Benchmark for Ca2AlF7 (Pnma)

Volume: measured: 12.84 Å³/atom (diffraction) | calculated: r2SCAN+rVV10 12.6 Å³/atom; DFT (r2SCAN) 12.77 Å³/atom